Simulation summary

rhombohedral AgBiP<sub>2</sub>Se<sub>6</sub> (R-3, #148) / r2SCANh / lattice parameter along the a axis: 6.702 angstrom / cell length c: 41.914 angstrom; vs expt.: a = 6.652, c = 39.615 Å (single crystal, 298 K, single-crystal X-ray diffraction)
Na2Ti6O13 (C2/m) / r2SCAN+D4 / calculated VBM–CBM gap: 3.48 eV; vs expt.: band gap 3.5 eV (powder)
orthorhombic Ba<sub>4</sub>Ru<sub>3</sub>O<sub>10</sub> (Cmce, #64) / LDA / total magnetic moment per atom: 0.04 μ_B/atom
lacunar spinel AlV<sub>4</sub>S<sub>8</sub> (F-43m, #216) / rVV10 / total magnetic moment per atom: 0.07 μ_B/atom
CsCl-type YIr / MACE-MPA-0 (a learned potential that was trained on PBE), at its own relaxed structure and not DFT's / cell volume per atom: 20.3 Å³ per atom; vs expt.: volume 19.65 Å³/atom (diffraction)
sphene (CaTiSiO<sub>5</sub>) (C2/c, #15) / B3LYP / B<sub>0</sub>: 130 GPa; vs expt.: bulk modulus 131.4 GPa (titanite structure, A2/a, isothermal, high-pressure phase, fit to data above 3.6 GPa, K' fixed at 4, high-pressure X-ray diffraction)
tetragonal TiAu<sub>2</sub> (I4/mmm, #139) / GGA-PBE / cell volume per atom: 17.2 Å³ per atom; vs expt.: volume 16.74 Å³/atom (diffraction)
CoTa2O6 (P42/mnm) / r2SCAN+U / formation energy: -2.81 eV/atom
dysprosium gallium garnet (Dy<sub>3</sub>Ga<sub>5</sub>O<sub>12</sub>) / r2SCAN+D3 (remark: of the electrons alone, at long wavelengths) / refractive index (RI): 1.96 / birefringence: 0.000
orthorhombic ErFeO<sub>3</sub>, structure relaxed at the r²SCAN level / HSE (remark: on the structure from r²SCAN, of the electrons alone, at long wavelengths) / refractive index (RI): 2.23 / birefringence: 0.0569
Co$_{3}$CeB$_{2}$ (P6/mmm) / PBE0 / Ce spin magnetic moment m<sub>s</sub>: 1.04 Bohr magnetons / Co spin magnetic moment m<sub>s</sub>: 1.44 Bohr magnetons
zincblende BeTe / HSE06+D3 / B<sub>0</sub>: 67 GPa; vs expt.: bulk modulus 66.8 GPa
rhombohedral Bi<sub>2</sub>MnTe<sub>4</sub> (R-3m, #166) / HSEsol / lattice parameter along the a axis: 4.293 angstrom / cell length c: 40.991 angstrom; vs expt.: a = 4.334, c = 40.931 Å (room-temperature powder XRD)
tetragonal CeVO<sub>4</sub> (I4<sub>1</sub>/amd, #141) / PBE+U, Reuss's bound, as under hydrostatic pressure / B<sub>0</sub>: 89 GPa; vs expt.: bulk modulus 125 GPa (zircon, powder, 300 K, high-pressure synchrotron XRD)
monoclinic GaTe (C2/m) / GGA-PBE (remark: without LO-TO splitting) / highest phonon wavenumber at q = 0 (without LO–TO splitting): 269 cm-1; vs expt.: highest zone-centre phonon 283.8 cm⁻¹ (monoclinic, angle-resolved polarized Raman)
wurtz-stannite Li<sub>2</sub>CdGeS<sub>4</sub>, structure relaxed at the r²SCAN level / HSE / calculated VBM–CBM gap: 3.47 eV; vs expt.: optical gap 3.1 eV (at an unstated temperature, by diffuse reflectance)
CeB6 (Pm-3m) / vdW-DF2 / longitudinal acoustic velocity (v<sub>L</sub>): 8.32 km/s / shear wave velocity: 5.15 km/s / Debye temperature θ<sub>D</sub>: 760 K; vs expt.: Debye temperature 390 K
CeNi2Al3 (P6/mmm) / LDA / total magnetic moment per atom: 0.00 μ_B/atom
A15 Nb<sub>3</sub>Al / revPBE / cell volume per atom: 17.8 Å³ per atom
monoclinic BaTe<sub>4</sub>O<sub>9</sub> (C2/c, #15) / PBE0 / optical permittivity ε<sub>opt</sub>: 3.75
orthorhombic KH<sub>3</sub>Se<sub>2</sub>O<sub>6</sub> (Pbcn, #60) / HSEsol / cell volume per atom: 13.1 Å³ per atom
orthorhombic CaTaO<sub>2</sub>N (Pmc2<sub>1</sub>, #26) / HSE / formation energy: -2.48 eV/atom
orthorhombic CsSmCdSe<sub>3</sub> (Cmcm, #63) / revTPSS / formation energy: -1.43 eV/atom
monoclinic K<sub>3</sub>Cr<sub>2</sub>P<sub>3</sub>S<sub>12</sub> (P2<sub>1</sub>/c, #14) / vdW-DF3-opt2 (remark: it relaxed far from the starting structure) / lattice parameter along the a axis: 9.644 angstrom / b-axis length: 11.840 angstrom / cell length c: 19.296 angstrom / unit-cell angle β: 113.68 °
CdCl2-type MnCl<sub>2</sub> / rev-vdW-DF2 / Mn spin magnetic moment m<sub>s</sub>: 4.32 Bohr magnetons
cubic YbB<sub>6</sub> (Pm-3m, #221) / vdW-DF-cx / lattice parameter along the a axis: 4.111 angstrom; vs expt.: a = 4.143 Å (CaB6 type)
tetragonal TmAu<sub>2</sub> (I4/mmm, #139) / r2SCANh / cell volume per atom: 19.9 Å³ per atom; vs expt.: volume 19.69 Å³/atom (diffraction)
Y-124 (Ba<sub>2</sub>YCu<sub>4</sub>O<sub>8</sub>) / GGA-PBE / formation energy: -1.67 eV/atom
pyrope garnet Mg<sub>3</sub>Al<sub>2</sub>Si<sub>3</sub>O<sub>12</sub> / LDA / polycrystalline shear modulus G: 92.5 GPa / tensile modulus (isotropic): 236 GPa / ν (polycrystalline): 0.279 / elastic constant C<sub>11</sub>: 304 GPa / elastic constant C<sub>12</sub>: 115 GPa / elastic constant C<sub>13</sub>: 115 GPa; vs expt.: shear modulus 92 GPa (pyrope garnet), Poisson's ratio 0.28 (pyrope garnet), C11 295 GPa (pyrope, garnet, single crystal, 298 K), C12 111.1 GPa (single crystal, Brillouin spectroscopy)
CsCl-type TlCl / r2SCAN+D3 (remark: D3 may have made this false) / highest phonon frequency as q → 0 including the nonanalytic term: 166 cm-1 / LO phonon frequency at Γ: 166 cm-1; vs expt.: zone-centre LO phonon 158 cm⁻¹ (infrared reflectivity oscillator fit)
monoclinic Ba<sub>3</sub>Ta<sub>2</sub>Se<sub>9</sub> (P2<sub>1</sub>/c, #14) / rev-vdW-DF2 / cell volume per atom: 28.2 Å³ per atom; vs expt.: volume 28.37 Å³/atom (273 K, diffraction)
monoclinic In<sub>4</sub>(P<sub>2</sub>S<sub>6</sub>)<sub>3</sub> (P2<sub>1</sub>/c, #14), at the r2SCAN+rVV10 geometry / DD-r2SCANH with spin-orbit coupling / calculated VBM–CBM gap: 3.00 eV